First-principles data

Formula	Symmetry	Case	experimental value	Theory	Remark	Result
Pb3SnS4 (lead tin sulfide)	P2_1/m, no. 11	substitutional Sb impurity at the Pb site (site 2 of 3), 1 in 12	-	HSE06	-	computed largest gap near E_F 0.757 eV; computed energy of the lowest unoccupied state relative to the highest occupied state 0.000 eV
KAsSe2	Cc, no. 9	substitutional S impurity at the Se site (site 2 of 4), 1 in 16	-	r²SCAN	-	computed largest gap near E_F 1.892 eV; computed energy of the lowest unoccupied state relative to the highest occupied state 1.892 eV
CsAgO (cesium silver oxide)	I4/mmm, no. 139	neutral Cu at an interstitial site, 36-atom cell	-	DD-PBE0	-	computed largest gap near E_F 1.799 eV; computed energy of the lowest unoccupied state relative to the highest occupied state 1.799 eV; net spin magnetic moment per cell 1 Bohr magnetons; maximum site-projected spin moment 0.197 Bohr magnetons
rubidium magnesium trichloride	P6_3/mmc, no. 194	-	-	DD-r2SCANH	-	computed largest gap near E_F 8.507 eV; computed energy of the lowest unoccupied state relative to the highest occupied state 8.507 eV
Mg2Cd3Te5	Cm	neutral Te vacancy (site 2 of 5), 30-atom cell	Cd0.6Mg0.4Te (alloy, F-43m): band gap = 2.35 eV (film, 5 K)	vdW-DF3-opt2	-	computed largest gap near E_F 1.531 eV; computed energy of the lowest unoccupied state relative to the highest occupied state 1.531 eV
ZrVO4 (zirconium vanadium oxide)	C2/m, no. 12	neutral missing O atom (site 1 of 4), 36-atom cell	-	PBE0	-	computed largest gap near E_F 2.891 eV; computed energy of the lowest unoccupied state relative to the highest occupied state 2.891 eV; net spin magnetic moment per cell 8 Bohr magnetons; maximum site-projected spin moment 1.548 Bohr magnetons
IrGeP	Pmn2_1, no. 31	neutral missing Ge atom, 24-atom cell	-	r²SCAN	-	computed largest gap near E_F 0.292 eV; computed energy of the lowest unoccupied state relative to the highest occupied state 0.292 eV
Cd4ZnSe2Te3	Imm2, no. 44	neutral missing Cd atom (site 4 of 4), 30-atom cell	-	HSE06	doubtful: the moment doesn't fit the electron count, so bands are partly filled on this k-mesh	computed largest gap near E_F 1.051 eV; computed energy of the lowest unoccupied state relative to the highest occupied state 0.000 eV; net spin magnetic moment per cell 1.444 Bohr magnetons; maximum site-projected spin moment 0.285 Bohr magnetons
ilmenite-type calcium metastannate	-	-	band gap = 4.4 eV (powder, optical absorption)	RS-DDH	-	computed largest gap near E_F 5.843 eV; computed energy of the lowest unoccupied state relative to the highest occupied state 5.843 eV
CsAuTe (cesium gold telluride)	Pmma, no. 51	-	-	evGW0@PBEsol	-	computed largest gap near E_F 2.013 eV; computed energy of the lowest unoccupied state relative to the highest occupied state 2.013 eV
Gd6AsO8	Cm	close pair	-	HSE12s	-	computed largest gap near E_F 2.639 eV; computed energy of the lowest unoccupied state relative to the highest occupied state 2.639 eV; net spin magnetic moment per cell 84 Bohr magnetons; maximum site-projected spin moment 6.968 Bohr magnetons
Na2ScSbTe4	P2/m, no. 10	neutral missing Na atom (site 1 of 2), 32-atom cell	-	GGA-PBEsol	-	computed largest gap near E_F 0.963 eV; computed energy of the lowest unoccupied state relative to the highest occupied state 0.000 eV